Lattice constant a: calculated and measured

### Ho2O2Se (P-3m1)
| source | value | notes |
|---|---|---|
| DFT-PBEsol | 3.782 Å | calculated |
| experiment | 3.814 Å | single crystal, 100 K, single-crystal X-ray diffraction |
| experiment | 3.807 Å | hexagonal La2O3 type |

### MgPbF6 (R-3)
| source | value | notes |
|---|---|---|
| DFT-r2SCAN | 5.184 Å | calculated |
| experiment | 5.25 Å | LiSbF6 type, 298 K |

### CaPtSi3 (I4mm)
| source | value | notes |
|---|---|---|
| DFT-r2SCAN | 4.225 Å | calculated |
| experiment | 4.218 Å | 298 K, powder X-ray diffraction |

### Li4NCl (R-3m)
| source | value | notes |
|---|---|---|
| DFT-PBEsol | 3.612 Å | calculated |
| experiment | 3.661 Å | powder X-ray diffraction |

### LaB6 (Pm-3m)
| source | value | notes |
|---|---|---|
| DFT-r2SCAN | 4.152 Å | calculated |
| DFT-PBEsol | 4.131 Å | calculated |
| DFT-HSE06 | 4.137 Å | calculated |
| experiment | 4.15 Å | D2_1 (CaB6 type) |
| experiment | 4.157 Å | cubic |
| experiment | 4.156 Å | cubic hexaboride |
| experiment | 4.145 Å | - |

### La5Si3 (I4/mcm)
| source | value | notes |
|---|---|---|
| PBE0 | 8.021 Å | calculated |
| DFT-PBEsol | 7.923 Å | calculated |
| DFT-HSE06 | 8.007 Å | calculated |
| experiment | 7.976 Å | diffraction |

### Ta2CrO6 (P42/mnm)
| source | value | notes |
|---|---|---|
| PBE+U | 4.803 Å | calculated |
| experiment | 4.745 Å | diffraction |

### rock-salt ZrC
| source | value | notes |
|---|---|---|
| DFT (LDA) | 4.642 Å | calculated |
| DFT-PBEsol | 4.669 Å | calculated |
| DFT-PBE | 4.71 Å | calculated |
| experiment | 4.688 Å | - |
| experiment | 4.698 Å | B1 (NaCl), MC_x |